Simulation summary

Experimentally, I4Si (Pa-3) has a density of 4.1 g/cm³. I4Si (space group P-43m) was studied in r2SCAN+D3(BJ), where its density equals 3.923 g/cm³, its mean distance to the nearest neighbour equals 2.438 Å, its lattice constant a equals 6.098 Å and its mean distance from the Si site to its 4 nearest neighbours equals 2.438 Å. Ba2O6TiZr (space group Fm-3m) was studied in PBE, where its density equals 6.006 g/cm³, its mean distance to the nearest neighbour equals 2.202 Å, its lattice constant a equals 8.261 Å and its shortest distance from Ti to another atom equals 2.008 Å. Experiment gives InO6Sr2Ta (Fm-3m) a = 8.212 Å (diffraction). InO6Sr2Ta (space group Fm-3m) was studied in PBEsol, where its density equals 6.958 g/cm³, its mean distance to the nearest neighbour equals 2.161 Å, its lattice constant a equals 8.149 Å and its mean distance from the In site to its 6 nearest neighbours equals 2.112 Å. HfNb2O8Zr (space group Amm2) was studied in r2SCAN, where its density equals 7.453 g/cm³, its mean distance to the nearest neighbour equals 2.045 Å, its lattice constant a equals 3.565 Å, its lattice constant b equals 7.129 Å, its lattice constant c equals 10.23 Å and its mean distance from the Nb site to its 4 nearest neighbours equals 2.036 Å. Within PBE, MgPb2Hg3S6 (space group P4/mmm) is found to have a density of 7.379 g/cm³, a mean distance to the nearest neighbour of 2.711 Å, a lattice constant a of 4.053 Å, a lattice constant c of 16.89 Å and a mean distance from the Hg site to its 6 nearest neighbours of 2.850 Å. HgMnAl4Se8 (space group F-43m) was studied in PBEsol (remark: not the ground state), where its density equals 5.338 g/cm³, its mean distance to the nearest neighbour equals 2.537 Å, its lattice constant a equals 10.74 Å and its mean distance from the Mn site to its 4 nearest neighbours equals 2.504 Å. Within PBE+D3(BJ), O2SiTi2 (space group I-4m2) is found to have a density of 3.301 g/cm³, a mean distance to the nearest neighbour of 1.968 Å, a lattice constant a of 3.065 Å, a lattice constant c of 16.69 Å and a mean distance from the Si site to its 4 nearest neighbours of 2.640 Å. Within PBEsol, La2ScVO6 (space group P4/mmm) is found to have a density of 6.344 g/cm³, a mean distance to the nearest neighbour of 2.113 Å, a lattice constant a of 3.945 Å, a lattice constant c of 7.900 Å and a mean distance from the V site to its 6 nearest neighbours of 1.953 Å. Mg5STe4 (space group R3m) was studied in PBEsol, where its density equals 3.555 g/cm³, its mean distance to the nearest neighbour equals 2.678 Å, its lattice constant a equals 4.434 Å, its lattice constant c equals 54.65 Å and its mean distance from the Mg site to its 4 nearest neighbours equals 2.725 Å. Within PBE+D3(BJ), Al4Se3S (space group P3m1) is found to have a density of 3.293 g/cm³, a mean distance to the nearest neighbour of 2.418 Å, a lattice constant a of 3.685 Å, a lattice constant c of 16.16 Å and a mean distance from the Al site to its 4 nearest neighbours of 2.454 Å. Within PBEsol, O6Pb2ReTi (space group Fm-3m) is found to have a density of 10.05 g/cm³, a mean distance to the nearest neighbour of 2.136 Å, a lattice constant a of 7.894 Å and a mean distance from the Pb site to its 12 nearest neighbours of 2.791 Å. In experiments on InSb (P63mc), a = 4.571, c = 7.522 Å (nanostructure, X-ray diffraction). In experiments on InSb (cubic, F-43m), the density is 5.74 g/cm³ (at the melting point). Within PBEsol, wurtzite InSb (space group P63mc) is found to have a density of 5.673 g/cm³, a mean distance to the nearest neighbour of 2.820 Å, a lattice constant a of 4.598 Å, a lattice constant c of 7.566 Å and a mean distance from the Sb site to its 4 nearest neighbours of 2.823 Å.